First-principles data

compound  symmetry  case  theory  result  observed
SiSeS  P2_1/c  -  HSE06+D3  calculated energy band gap 3.54 eV  -
ZnAlAsS  R3m  -  HSE06+D3  calculated lowest direct bandgap 2.34 eV; theoretical density 4.00 g cm⁻³; decomposition energy (negative if stable) 3 meV/atom  -
LaNi2GeAs  P4/nmm  -  r²SCAN  electrical resistivity due to phonon scattering at 300 K in the direction of highest conductivity (r²SCAN plus any spin-orbit coupling correction) 22.87 μΩ cm  -
Ca4SbBr5  C2/m  -  r2SCAN+rVV10  formation energy from the elements -2.03 eV per atom  -
ZrAsTe  Immm  -  r2SCAN+rVV10  bulk modulus B 71 GPa  -
NiGa5  I4/mcm  (100) surface, no spin  PBEsol  WF 4.38 eV  -
AlTi2O5  Cmcm  -  HSE06  maximum magnetic moment on an individual atom 0.62 μB; magnetization 0.00 T; lowest energy among non-FM spin configurations, referenced to FM -4 meV per magnetic atom  -
Sr2P2S6  P2_1/c  element: P  PBEsol  ⟨σ_iso⟩ of ³¹P 170 ppm; spread in σ_iso(³¹P) between sites 0 ppm  -
CaGaGeH  P3m1  -  r2SCAN+rVV10  r2SCAN Boltzmann-transport lattice thermal conductivity κl along the best-conducting direction at 300 K 6.90 W m-1 K-1  -
boron trioxide-I  -  -  HSE06  calculated energy band gap 8.47 eV  band gap = 9.0 eV (α, hexagonal)
GeAsN3  P2_1  -  r²SCAN  magnetic moment per atom 0.00 μB per atom  -
phenacite-type germanium nitride  -  -  r²SCAN  ion-clamped dielectric constant (r²SCAN) 4.77  -
TiNb5C5  C2/m  -  r²SCAN  middle principal plasma frequency normalised by the highest 0.96; solar absorptance αs (flat surface) 45 %; T_vis (daylight, 10 nm thick film) 22 %; plasmonic quality factor −ε1/ε2 at 633 nm 0.00; reflectance at 633 nm 52 %; reflectivity difference ΔR between polarisations at λ = 633 nm 5 points  -
KCd4As3  R-3m  -  r2SCAN+rVV10  mean atomic volume 25.8 Å3/atom  volume = 25.91 Å³/atom (200 K, diffraction)
Ca4SbAsO  I4mm  -  HSE06  calculated lowest direct bandgap 2.02 eV  -
AgZn2GaS4  I-42m  -  Boltzmann equation in the hybrid HSE06  ratio of coherences' conductivity κC to total lattice thermal conductivity at 300 K (Boltzmann equation, HSE06) 1.84 %; κph anisotropy ratio (max/min, 300 K, HSE06-BTE) 1.09; HSE06-BTE phonon thermal conductivity at 300 K, minimised over all directions 5.45 W m-1 K-1; average phonon linewidth-to-frequency ratio at 300 K from the Boltzmann transport equation with HSE06 1.74 %; Tr(κph)/3 at 300 K at the HSE06 level 5.77 W m-1 K-1  -